DFT results

compound, space group, system, theory, remark, result, expt.
ordered Cd0.5Zn0.5Al2O4, F-43m, -, PBE, -, shear modulus (VRH average) 79.04 GPa; VRH Young's modulus 206.9 GPa; elastic tensor component C11 244.8 GPa; elastic tensor component C12 148.1 GPa; elastic tensor component C44 109.9 GPa, -
Ti2NbCo2Al3, Pmm2, -, PET-OMat-S (machine-learned potential), -, shear modulus (VRH average) 56.97 GPa; VRH Young's modulus 149.7 GPa; Voigt-Reuss-Hill Poisson ratio ν_VRH 0.314; longitudinal wave velocity of the polycrystalline aggregate 6.182 km s⁻¹; shear sound speed (polycrystalline) 3.220 km s⁻¹; Debye characteristic temperature from elastic data 438.5 K, -
BaAuInAs2, P3m1, -, MACE-MPA-0 (machine-learned potential), -, shear modulus (VRH average) 18.45 GPa; VRH Young's modulus 48.23 GPa; elastic tensor component C11 84.93 GPa; elastic tensor component C12 34.02 GPa; elastic tensor component C13 25.80 GPa; elastic tensor component C33 50.34 GPa, -
CdZnS2, P3m1, -, Stillinger-Weber (force field), -, shear modulus (VRH average) 38.29 GPa; VRH Young's modulus 98.93 GPa; elastic tensor component C11 138.4 GPa; elastic tensor component C12 52.41 GPa; elastic tensor component C13 48.92 GPa; elastic tensor component C33 135.2 GPa, -
bcc lithium metal, -, -, PET-OMat-S (machine-learned potential), -, shear modulus (VRH average) 3.77 GPa; VRH Young's modulus 10.32 GPa; elastic tensor component C11 13.96 GPa; elastic tensor component C12 12.72 GPa; elastic tensor component C44 9.79 GPa, "shear modulus 4.24 GPa (bcc, 298 K), Young's modulus 11.5 GPa (bcc), C11 13.5 GPa (bcc, 298 K), C12 11.2 GPa (298 K, EBSD-coupled nanoindentation), C44 9.6 GPa (single crystal)"
L12 Fe3Pt, Pm-3m, -, MACE-MPA-0 (machine-learned potential), -, shear modulus (VRH average) 47.99 GPa; VRH Young's modulus 131.4 GPa; elastic tensor component C11 191.6 GPa; elastic tensor component C12 155.9 GPa; elastic tensor component C44 90.75 GPa; Voigt-Reuss-Hill Poisson ratio ν_VRH 0.369, -
ordered KCd0.5Zn0.5Bi, P-6m2, -, WC, doubtful, shear modulus (VRH average) 14.30 GPa; VRH Young's modulus 35.35 GPa; elastic tensor component C11 72.16 GPa; elastic tensor component C12 30.41 GPa; elastic tensor component C13 8.31 GPa; elastic tensor component C33 17.97 GPa, -
CoPt2Ni, Cm, -, PET-OMat-S (machine-learned potential), -, shear modulus (VRH average) 80.67 GPa; VRH Young's modulus 211.4 GPa; Voigt-Reuss-Hill Poisson ratio ν_VRH 0.310; longitudinal wave velocity of the polycrystalline aggregate 4.318 km s⁻¹; shear sound speed (polycrystalline) 2.264 km s⁻¹; Debye characteristic temperature from elastic data 317.4 K, -
MnCoB2, I-4m2, -, PET-OMat-S (machine-learned potential), -, shear modulus (VRH average) 144.1 GPa; VRH Young's modulus 369.0 GPa; elastic tensor component C11 385.0 GPa; elastic tensor component C12 248.6 GPa; elastic tensor component C13 178.6 GPa; elastic tensor component C33 545.1 GPa, -
ordered Sn0.125Si0.875C, P3m1, -, SevenNet-l3i5 (machine-learned potential), -, shear modulus (VRH average) 116.1 GPa; VRH Young's modulus 292.4 GPa; elastic tensor component C11 374.1 GPa; elastic tensor component C12 151.0 GPa; elastic tensor component C13 86.99 GPa; elastic tensor component C33 422.2 GPa, -
GeSnSi4N8, P1, -, SevenNet-l3i5 (machine-learned potential), -, shear modulus (VRH average) 103.0 GPa; VRH Young's modulus 266.4 GPa; Voigt-Reuss-Hill Poisson ratio ν_VRH 0.293; Vickers hardness predicted by an empirical model 15.55 GPa; longitudinal wave velocity of the polycrystalline aggregate 8.866 km s⁻¹; shear sound speed (polycrystalline) 4.798 km s⁻¹, -
wurtzite cadmium sulphide, P63mc, -, MACE-MPA-0+D3(BJ) (machine-learned potential), -, shear modulus (VRH average) 11.34 GPa; VRH Young's modulus 31.85 GPa; elastic tensor component C11 71.04 GPa; elastic tensor component C12 53.88 GPa; elastic tensor component C13 40.72 GPa; elastic tensor component C33 88.53 GPa, "shear modulus 15 GPa (hexagonal, polycrystal, 293 K), Young's modulus 42 GPa (hexagonal, 293 K, polycrystal average from single-crystal data), C11 85.65 GPa (hexagonal, single crystal, 298 K), C12 52.08 GPa (hexagonal, single crystal, 298 K), C13 51 GPa, C33 93.8 GPa (wurtzite, 300 K)"
cubic SrZrO3, Pm-3m, at 4.5 GPa, MACE-MPA-0 (machine-learned potential), -, shear modulus (VRH average) 93.09 GPa; VRH Young's modulus 237.2 GPa; elastic tensor component C11 353.4 GPa; elastic tensor component C12 86.05 GPa; elastic tensor component C44 72.81 GPa; Voigt-Reuss-Hill Poisson ratio ν_VRH 0.274, "SrZrO3 (Pnma) at ambient pressure: Poisson's ratio 0.25; SrZrO3 (perovskite, Pnma) at ambient pressure: Young's modulus 170 GPa"
W, Fm-3m, -, GFN1-xTB (tight binding), doubtful: the cell is unstable against strain in DFT, shear modulus (VRH average) 25.99 GPa; VRH Young's modulus 75.68 GPa; elastic tensor component C11 289.4 GPa; elastic tensor component C12 285.6 GPa; elastic tensor component C44 77.61 GPa, "W (Im-3m): Young's modulus 411 GPa (isotropic); W (bcc, Im-3m): shear modulus 161 GPa"
AgTlSe2, I-42d, -, PET-OMat-S (machine-learned potential), -, shear modulus (VRH average) 12.49 GPa; VRH Young's modulus 33.97 GPa; energy relative to the P3m1 phase -36.72 meV/atom; Voigt-Reuss-Hill Poisson ratio ν_VRH 0.360; longitudinal wave velocity of the polycrystalline aggregate 2.974 km s⁻¹; shear sound speed (polycrystalline) 1.392 km s⁻¹, -
GeZnTe2, R-3m, -, SevenNet-0 (machine-learned potential), -, shear modulus (VRH average) 17.38 GPa; VRH Young's modulus 46.48 GPa; elastic tensor component C11 73.24 GPa; elastic tensor component C12 41.70 GPa; elastic tensor component C13 34.04 GPa; elastic tensor component C33 64.56 GPa, -
CoCu, Pm-3m, -, SevenNet-0 (machine-learned potential), -, shear modulus (VRH average) 44.32 GPa; VRH Young's modulus 123.2 GPa; energy relative to the Cmmm phase 51.68 meV/atom; Voigt-Reuss-Hill Poisson ratio ν_VRH 0.390, -
iron monoaluminide (FeAl), Pm-3m, -, EAM (force field), -, shear modulus (VRH average) 38.46 GPa; VRH Young's modulus 99.39 GPa, "Young's modulus 250 GPa (B2, polycrystal, typical value for 40-49 at.% Al)"
In6AlP4As3, R3m, -, GFN1-xTB (tight binding), -, shear modulus (VRH average) 19.52 GPa; VRH Young's modulus 52.90 GPa; elastic tensor component C11 89.73 GPa; elastic tensor component C12 46.72 GPa; elastic tensor component C13 42.83 GPa; elastic tensor component C33 104.8 GPa, -
Ti2AlCu, P4/mmm, -, EAM (force field), -, shear modulus (VRH average) 27.79 GPa; VRH Young's modulus 75.33 GPa; elastic tensor component C11 126.3 GPa; elastic tensor component C12 52.56 GPa; elastic tensor component C13 81.96 GPa; elastic tensor component C33 96.16 GPa, -
InGa2SbAs2, P3m1, -, optB88-vdW, -, shear modulus (VRH average) 27.98 GPa; VRH Young's modulus 70.90 GPa; elastic tensor component C11 91.60 GPa; elastic tensor component C12 32.78 GPa; elastic tensor component C13 25.87 GPa; elastic tensor component C33 104.1 GPa, -
ScLuTa2O8, P2, -, MACE-MPA-0 (machine-learned potential), -, shear modulus (VRH average) 64.02 GPa; VRH Young's modulus 169.3 GPa; Voigt-Reuss-Hill Poisson ratio ν_VRH 0.322; longitudinal wave velocity of the polycrystalline aggregate 5.534 km s⁻¹; shear sound speed (polycrystalline) 2.835 km s⁻¹; Debye characteristic temperature from elastic data 409.2 K, -
fcc zirconium, -, -, SevenNet-0 (machine-learned potential), -, shear modulus (VRH average) 1.76 GPa; VRH Young's modulus 5.25 GPa; elastic tensor component C11 99.40 GPa; elastic tensor component C12 85.68 GPa; elastic tensor component C44 0.35 GPa; Voigt-Reuss-Hill Poisson ratio ν_VRH 0.490, "Zr (P63/mmc): shear modulus 34.8 GPa (polycrystal, 293 K, annealed high-purity rod); Zr (hcp, P63/mmc): Young's modulus 94.5 GPa (average); Zr (α (hcp), P63/mmc): Poisson's ratio 0.35 (298 K)"
zinc-blende indium phosphide, F-43m, -, r2SCAN+D3(BJ), -, shear modulus (VRH average) 34.71 GPa; VRH Young's modulus 89.55 GPa; elastic tensor component C11 100.7 GPa; elastic tensor component C12 56.17 GPa; elastic tensor component C44 46.77 GPa, "shear modulus 36.5 GPa (zincblende, isotropic polycrystal average), Young's modulus 92 GPa (zincblende, single crystal, 300 K, any direction within (111) plane, derived from measured elastic constants, ultrasound velocity), C11 102.2 GPa (zinc-blende, single crystal, 298 K, average of three measurements, ultrasound velocity), C12 58 GPa (zincblende), C44 45.6 GPa"
Ru2NiSi6, I4/mmm, -, PET-OMat-S (machine-learned potential), -, shear modulus (VRH average) 30.47 GPa; VRH Young's modulus 86.10 GPa; elastic tensor component C11 192.4 GPa; elastic tensor component C12 141.5 GPa; elastic tensor component C13 154.8 GPa; elastic tensor component C33 194.9 GPa, -
AgCuGeTe3, Cm, -, SevenNet-l3i5 (machine-learned potential), -, shear modulus (VRH average) 12.27 GPa; VRH Young's modulus 33.59 GPa, -
ordered Cd0.5Hg0.5Se0.5Te0.5, Pmm2, -, PBE, doubtful, shear modulus (VRH average) 12.84 GPa; VRH Young's modulus 34.68 GPa; Voigt-Reuss-Hill Poisson ratio ν_VRH 0.350; longitudinal wave velocity of the polycrystalline aggregate 2.938 km s⁻¹; shear sound speed (polycrystalline) 1.410 km s⁻¹; Debye characteristic temperature from elastic data 146.6 K, -
KIrMnAs2, I-4m2, -, PET-OMat-S (machine-learned potential), -, shear modulus (VRH average) 19.95 GPa; VRH Young's modulus 51.05 GPa; elastic tensor component C11 72.04 GPa; elastic tensor component C12 20.98 GPa; elastic tensor component C13 30.43 GPa; elastic tensor component C33 44.65 GPa, -
Cu2Ni3SbO8, R-3m, -, CHGNet 0.3.0 (machine-learned potential), -, shear modulus (VRH average) 18.20 GPa; VRH Young's modulus 51.62 GPa; elastic tensor component C11 131.4 GPa; elastic tensor component C12 88.06 GPa; elastic tensor component C13 83.94 GPa; elastic tensor component C33 173.1 GPa, -
Cd6S4SeTe, P3m1, -, Stillinger-Weber (force field), -, shear modulus (VRH average) 33.97 GPa; VRH Young's modulus 84.96 GPa; elastic tensor component C11 103.5 GPa; elastic tensor component C12 35.17 GPa; elastic tensor component C13 31.21 GPa; elastic tensor component C33 108.8 GPa, -
rutile hafnia, -, -, SCAN, -, shear modulus (VRH average) 114.4 GPa; VRH Young's modulus 296.3 GPa; elastic tensor component C11 303.8 GPa; elastic tensor component C12 211.1 GPa; elastic tensor component C13 164.0 GPa, "HfO2 (P21/c): shear modulus 109.2 GPa (powder, sonic resonance at room temperature); HfO2 (phase not stated): Young's modulus 220 GPa"
ordered GaSe0.5S0.5, P3m1, -, PBE+D3(BJ), -, shear modulus (VRH average) 20.47 GPa; VRH Young's modulus 50.84 GPa; elastic tensor component C11 100.5 GPa; elastic tensor component C12 27.66 GPa; elastic tensor component C13 11.48 GPa, -